{"formula": "Ni2BiSbO8", "sg": "Immm, #71", "case": "lattice fixed to that of Fe2BiSbO8", "xc": "PBEsol+U", "magnetic moment [μB per atom]": 0.00}
{"formula": "TiCr2NbO8", "sg": "C222, #21", "xc": "HSE06", "calculated band gap [eV]": 0.00}
{"formula": "Ag3SO4F", "sg": "P-43m, #215", "case": "-1.2% isotropic strain within the (001) plane", "xc": "HSE06", "electron effective mass [electron masses]": 0.45}
{"formula": "NiAg5In4", "sg": "C2/m, #12", "case": "+1.2% isotropic strain within the (001) plane", "xc": "PBEsol", "remark": "doubtful", "energy relative to the unstrained cell [meV/atom]": 1.892}
{"formula": "AlHfTaO6", "sg": "P42nm, #102", "xc": "r2SCAN", "density [g/cm³]": 8.110, "mean distance to the nearest neighbour [Å]": 1.946, "lattice constant a [Å]": 4.653, "lattice constant c [Å]": 9.125, "mean distance from the Hf site to its 6 nearest neighbours [Å]": 2.070}
{"formula": "Nb8Cd", "sg": "I4/mmm, #139", "xc": "HISS", "volume [Å³ per atom]": 18.2}
{"formula": "CePd2Al3In5", "sg": "Cm, #8", "case": "(100) biaxial strain, ε∥ = +3%, ε⊥ = 0", "xc": "PET-OMat-S (machine-learned potential)", "energy relative to the unstrained cell [meV/atom]": 17.30, "mean in-plane stress, positive in tension [GPa]": 3.980}
{"formula": "Ba2CoB2O6", "sg": "R-3m, #166", "xc": "SevenNet-0 (machine-learned potential)", "volume [Å³ per atom]": 13.0}
{"formula": "Nb2CSe2", "sg": "R-3m, #166", "case": "initial structure: C2/m", "xc": "optB88-vdW", "volume [Å³ per atom]": 17.8}
{"formula": "Ta5W3", "sg": "R32", "case": "+2% uniaxial strain along [0001], other dimensions held", "xc": "OFR2", "density of states within about 0.2 eV of the Fermi level [states/eV per atom]": 1.086}
{"formula": "rhombohedral Bi", "sg": "R-3m", "case": "+1.5% uniaxial strain along [11-20], other dimensions held", "xc": "r2SCAN", "mean distance to the nearest neighbour [Å]": 3.082, "shortest distance from Bi to its first shell of neighbours [Å]": 3.082, "longest distance from Bi to its first shell of neighbours [Å]": 3.665}
{"formula": "Ga6PAs5", "sg": "C2, #5", "case": "under uniaxial strain of +2% in the [100] direction", "xc": "PBEsol", "electron effective mass [electron masses]": 0.03}
{"formula": "Nb2V2B3", "sg": "C2/m", "xc": "r2SCAN", "density of states within about 0.2 eV of the Fermi level [states/eV per atom]": 0.415}
{"formula": "double perovskite barium nickel tungstate", "xc": "PBEsol", "calculated band gap [eV]": 0.91, "experiment": "band gap 3.2 eV (powder, UV-visible diffuse reflectance)"}
{"formula": "dicesium zinc tetraiodide", "sg": "P21/m, #11", "case": "lattice fixed to that of Cs2CdI4", "xc": "PBEsol", "mean distance to the nearest neighbour [Å]": 2.960, "mean distance from the Zn site to its 4 nearest neighbours [Å]": 2.610}
{"formula": "LiP3O8", "sg": "C2/m, #12", "case": "lattice fixed to that of LiAs3O8", "xc": "PBEsol", "calculated band gap [eV]": 2.40}